Simulation summary

compound; space group; case; method; remark; result; experiment
orthorhombic Ca4NF5; No. 71; -; r2SCAN; -; "phonon free energy at 50 K 48 meV per atom; phonon free energy at 100 K 46 meV per atom; phonon free energy at 200 K 36 meV per atom; phonon free energy at 298 K 16 meV per atom; phonon free energy at 600 K -85 meV per atom; phonon free energy at 1000 K -277 meV per atom"; -
orthorhombic Ba2MgBiSb; No. 36; holes; HSE06+SOC; -; "thermopower S with 1e+18 carriers/cm³ at 600 K 518 μV/K; thermopower S with 1e+19 carriers/cm³ at 600 K 325 μV/K; thermopower S with 1e+20 carriers/cm³ at 600 K 157 μV/K; thermopower S with 1e+21 carriers/cm³ at 600 K 40 μV/K"; -
YBiS3; P21/m; -; HSE06+SOC; -; S_undoped(900 K) with DOS scattering 574 μV/K; -
tetragonal BaMgSi; No. 129; -; r²SCAN+SOC; The undoped crystal's own electrons and holes change the coefficient by 10 μV/K or more up to 10²⁰ per cm³ at 300 K, up to 10²⁰ at 600 K and up to 10²¹ at 900 K, and the second set's often at heavier doping and lower temperature too. Those values hang on the overlap, and on giving electrons and holes the same relaxation time. r2SCAN can close a real gap. HSE06 gives these bands no gap; "thermoelectric power of the undoped crystal parallel to the a axis at 300 K 15 μV/K; thermoelectric power of the undoped crystal parallel to the a axis at 600 K 25 μV/K; thermoelectric power of the undoped crystal parallel to the a axis at 900 K 31 μV/K; intrinsic Seebeck coefficient along the c axis at 300 K -12 μV/K; intrinsic Seebeck coefficient along the c axis at 600 K -24 μV/K; intrinsic Seebeck coefficient along the c axis at 900 K -39 μV/K"; -
monoclinic AgP3Se6; No. 5; -; r²SCAN and r²SCAN+rVV10; -; ω_LO,max 495 cm^-1; -
rhombohedral K2Sn(NH2)6; No. 148; holes; HSE06+SOC; The holes are so heavy that they may hop rather than move in bands, which the calculation assumes; "thermopower S with 1e+18 carriers/cm³ at 600 K 813 μV/K; thermopower S with 1e+19 carriers/cm³ at 600 K 615 μV/K; thermopower S with 1e+20 carriers/cm³ at 600 K 416 μV/K; thermopower S with 1e+21 carriers/cm³ at 600 K 215 μV/K"; -
orthorhombic Sc5AsS4; No. 71; -; r2SCAN; -; "unscreened plasma frequency 5.4 eV; root-mean-square Fermi velocity 0.66 ×10⁶ m/s; ħω_ln 18 meV; Allen–Dynes root-mean-square phonon frequency ω_2 21 meV; EPC constant λ × second moment of the phonon energy ⟨ω²⟩ 280 meV²; median phonon energy weighted by α²F(ω)/ω 17 meV"; -
CaAsP; Pm; at 300 K; r2SCAN; -; "median group velocity of heat-carrying phonons along the direction of highest thermal conductivity 2.1 km s⁻¹; median heat-carrier lifetime in the most thermally conductive direction 5.0 ps"; -
monoclinic BiTeSe3; No. 11; -; r²SCAN+SOC; The undoped crystal's own electrons and holes change the coefficient by 10 μV/K or more up to 10²¹ per cm³ at 300 K, up to 10²¹ at 600 K and up to 10²¹ at 900 K, and the second set's often at heavier doping and lower temperature too. Those values, of which some even have their sign reversed, hang on the overlap, and on giving electrons and holes the same relaxation time. r2SCAN can close a real gap. HSE06 gives these bands no gap; "intrinsic charge-carrier density (n_i, 300 K) 2.7e+21 per cm³; intrinsic charge-carrier density (n_i, 600 K) 2.6e+21 per cm³; intrinsic charge-carrier density (n_i, 900 K) 2.6e+21 per cm³"; -
monoclinic AgCuCrF6; No. 15; -; r²SCAN+U; -; "√⟨u_a²⟩ of Ag at 298 K 0.138 Å; rms displacement u_rms of Ag along [010] at T = 298 K 0.132 Å; √⟨u_c²⟩ of Ag at 298 K 0.113 Å; √⟨u_a²⟩ of Cu at 298 K 0.109 Å; rms displacement u_rms of Cu along [010] at T = 298 K 0.101 Å; √⟨u_c²⟩ of Cu at 298 K 0.142 Å"; -
monoclinic SnSiO3; No. 13; temp. 600 K; r2SCAN; -; "phononic part of the thermal conductivity for heat flow along the crystallographic a axis 0.86 W/m-K; lattice contribution to the b-axis thermal conductivity 0.97 W/m-K; lattice thermal conductivity κ_l in the c direction 0.94 W/m-K"; -
RhSbP; P21/c; -; r2SCAN; -; "average on-site harmonic force constant for rhodium 263 N/m; average on-site harmonic force constant for antimony 184 N/m; average on-site harmonic force constant for phosphorus 204 N/m"; -
monoclinic Cu2Al2SeS3; No. 5; -; r2SCAN; -; "dν/dP of the highest-wavenumber mode 7.5 cm-1/GPa; mode gamma of the highest-energy phonon 1.45; lowest mode Grüneisen constant from 50 cm-1 upwards -0.5; B_0 84 GPa"; -
tetragonal CaRuO4; No. 141; -; r2SCAN; -; "highest phonon frequency ω_max 888 cm^-1; average phonon frequency 331 cm^-1; Θ_D from the first moment of the phonon DOS 635 K; width of the largest phonon bandgap 403 cm^-1; vibrational energy at 0 K 61.6 meV per atom; gravimetric heat capacity at constant volume (298 K) 0.574 J g⁻¹ K⁻¹"; -
CuGe; P63/mmc; -; r2SCAN; -; "unscreened plasma frequency 8.7 eV; root-mean-square Fermi velocity 1.17 ×10⁶ m/s; sum of the spin-up and spin-down DOS at the Fermi energy 0.32 per eV per atom; electron-phonon coupling strength 0.61; transport electron-phonon coupling constant 0.66; phonon energy at 50% of the integrated transport EPC strength λ_tr 8.8 meV"; -
Heusler Ni2TiGa; Fm-3m; -; r2SCAN; -; "root-mean-square displacement of Ni along one axis at 298 K 0.108 Å; root-mean-square displacement of Ti along one axis at 298 K 0.083 Å; root-mean-square displacement of Ga along one axis at 298 K 0.088 Å"; -
triclinic C16H15; No. 2; -; r²SCAN+rVV10; -; spontaneous electric polarisation (P_s) 0.0 μC/cm²; -
orthorhombic CsGdZnSe3; No. 63; temp. 300 K; r²SCAN+rVV10; -; "cubic force at classical thermal amplitudes (% of harmonic) 21; Γ_4ph as a percentage of Γ_total for heat-carrying phonons 13; tunnelling contribution as a percentage of thermal conductivity 5"; -
tetragonal ZnSnAs2; No. 115; -; r²SCAN+rVV10; -; mean atomic volume 24.9 Å3/atom; ZnSnAs2 (I-42d): volume 25.04 Å³/atom (diffraction)
orthorhombic Cs2Ni3Se4; No. 69; -; r²SCAN and r²SCAN+rVV10; -; static relative permittivity 9.1; -
Cs3SbO3; P213; -; r²SCAN+rVV10 and r²SCAN; -; "maximum longitudinal piezoelectric stress coefficient 0.05 C/m2; effective d_33 along the optimum direction 2.2 pC/N; highest shear-mode piezoelectric charge coefficient 3.7 pC/N; absolute value of the hydrostatic piezoelectric modulus d_h 0.0 pC/N; max. longitudinal piezo voltage constant g 31.2 mV m/N; maximum k_t² 0.1 %"; -
KAgCO3; Ibca; -; r2SCAN; -; "K-projected mean phonon frequency 137 cm^-1; Ag-projected mean phonon frequency 107 cm^-1; C-projected mean phonon frequency 987 cm^-1; O-projected mean phonon frequency 493 cm^-1"; -
tetragonal Cd4OF6; No. 137; holes; HSE06+SOC; The holes are so heavy that they may hop rather than move in bands, which the calculation assumes; "thermopower S with 1e+18 carriers/cm³ at 900 K 868 μV/K; thermopower S with 1e+19 carriers/cm³ at 900 K 670 μV/K; thermopower S with 1e+20 carriers/cm³ at 900 K 471 μV/K; thermopower S with 1e+21 carriers/cm³ at 900 K 272 μV/K"; -
monoclinic YSbS3; No. 11; temp. 300 K; r²SCAN+rVV10; -; "a-axis lattice thermal conductivity of a single 100 nm grain 2.0 W/m-K; grain-interior phonon thermal conductivity parallel to b at 100 nm grain size 3.7 W/m-K; c-axis lattice thermal conductivity of a single 100 nm grain 1.7 W/m-K"; -